{"compound": "Li5SbSe4", "space_group": "Immm", "method": "r2SCANh", "calculated least direct gap [eV]": 2.03, "calculated band gap with spin-orbit coupling [eV]": 1.59, "density [g/cm³]": 3.70, "energy above competing phases [meV/atom]": 64}
{"compound": "VCl2F2", "space_group": "I4/mmm", "method": "r2SCAN+rVV10", "net moment [μB per atom]": 0.00}
{"compound": "Mn4CoGa", "space_group": "Imm2", "method": "r²SCAN", "density [g/cm³]": 7.15, "cohesive energy [eV/atom]": 3.56, "states at Fermi level [per eV per atom]": 0.52}
{"compound": "Ac2Ni2Sn", "space_group": "Immm", "method": "r²SCAN", "bulk modulus [GPa]": 65}
{"compound": "2H-cuprous ferrite", "space_group": "P63/mmc", "method": "PBE", "energy of formation [eV per atom]": -0.90, "expt.": "CuFeO2 (R-3m): formation enthalpy = -512.9 kJ/mol (298 K, Kubaschewski's thermochemical tables)"}
{"compound": "MgFe2SiO6", "space_group": "P-1", "method": "PBE", "volume [Å³ per atom]": 10.8}
{"compound": "ThMnNi4", "space_group": "Cmmm", "method": "r²SCAN", "volume [Å³ per atom]": 14.5}
{"compound": "Rb3Cr4F12", "space_group": "R-3m", "method": "r2SCAN+U", "volume [Å³ per atom]": 14.9}
{"compound": "NaB2F7", "space_group": "C2", "method": "r²SCAN", "shear modulus [GPa]": 8.6, "Young's modulus [GPa]": 23}
{"compound": "BeFeAlO4", "space_group": "Imma", "method": "r2SCAN+U", "shear modulus [GPa]": 133, "Young's modulus [GPa]": 328}
{"compound": "cesium hexafluorostannate (Cs2SnF6)", "space_group": "Fm-3m", "method": "PBE", "density [g/cm³]": 3.96, "energy above competing phases [meV/atom]": -88, "cohesive energy [eV/atom]": 4.03}
{"compound": "Ba2P", "space_group": "Fd-3m", "method": "r2SCAN+rVV10", "volume [Å³ per atom]": 48.9}
{"compound": "MgFe5O8", "space_group": "F-43m", "method": "r2SCAN+U", "volume [Å³ per atom]": 10.9}
{"compound": "Ce2SeF4", "space_group": "R-3m", "method": "r²SCAN", "density [g/cm³]": 6.29, "energy above competing phases [meV/atom]": -4, "cohesive energy [eV/atom]": 5.90}
{"compound": "Fe2F7", "space_group": "Imma", "method": "PBE", "density [g/cm³]": 2.82, "energy above competing phases [meV/atom]": 13, "cohesive energy [eV/atom]": 4.03}
{"compound": "ThIrI", "space_group": "P4/nmm", "method": "r²SCAN", "net moment [μB per atom]": 0.00}
{"compound": "MoO2(OH)2", "space_group": "Cmc21", "method": "r2SCAN+D4", "density [g/cm³]": 3.72, "expt.": "MoO2(OH)2 (phase not stated): density = 3.112 g/cm³"}
{"compound": "lithium iodide (LiI)", "space_group": "Fm-3m", "method": "r²SCAN", "volume [Å³ per atom]": 27.3, "expt.": "volume = 27.00 Å³/atom (diffraction)"}
{"compound": "Au2CrO4", "space_group": "I41/amd", "method": "PBE", "calculated band gap [eV]": 0.71}
{"compound": "copper(II) nitrate (Cu(NO3)2)", "space_group": "P-1", "method": "PBEsol", "calculated band gap [eV]": 0.63}
{"compound": "Zr2Co3Os", "space_group": "R-3m", "method": "r²SCAN", "largest atomic moment [μB]": 1.57, "magnetisation [T]": 0.52, "size of the spin polarisation at Fermi level [%]": 13, "lead of parallel spins over the best other order [meV per magnetic atom]": 23}
{"compound": "PtIBr", "space_group": "P21/c", "method": "r2SCAN+D4", "energy of formation [eV per atom]": -0.24}
{"compound": "LiNiFeO4", "space_group": "Imma", "method": "a study of an altermagnet's splitting in HSE06 (with r2SCAN's k-mesh correction)", "remark": "from a coarse k-mesh", "mean altermagnetic splitting in HSE06 [eV]": 0.037}
{"compound": "CsI", "space_group": "Amm2", "method": "PBE", "energy of formation [eV per atom]": -1.42, "expt.": "CsI (Pm-3m): formation enthalpy = -83.9 kcal/mol (298 K)"}
{"compound": "vanadium oxydichloride (VOCl2)", "space_group": "Imm2", "method": "r²SCAN", "energy of formation [eV per atom]": -1.93, "expt.": "VOCl2 (Immm): formation enthalpy = -165 kcal/mol (298 K)"}
{"compound": "TiTa3C4", "space_group": "Pm-3m", "method": "r²SCAN", "calculated band gap [eV]": 0.00}
{"compound": "beryllium ferrite (BeFe2O4)", "space_group": "Pnma", "method": "r2SCAN+U", "density [g/cm³]": 4.64}
{"compound": "Tl2TeI2Br4", "space_group": "I4/m", "method": "HSEsol", "net moment [μB per atom]": 0.00}
{"compound": "Mg2Ni5CuB", "space_group": "I4mm", "method": "r²SCAN", "energy of formation [eV per atom]": -0.22}
{"compound": "Cs3NaPd2H4", "space_group": "Cmcm", "system": "gap: HSE06, wavelength: 589, thickness: 500", "method": "r2SCAN with independent particles and HSE06's gap", "electronic permittivity by independent particles": 5.29}
{"compound": "VRu3IrBe3", "space_group": "R-3m", "method": "r²SCAN", "calculated band gap [eV]": 0.00}
{"compound": "MgTi2O4", "space_group": "P41212", "method": "r²SCAN", "density [g/cm³]": 4.01, "cohesive energy [eV/atom]": 6.30, "expt.": "MgTi2O4 (spinel, Fd-3m): density = 4.05 g/cm³ (pycnometry)"}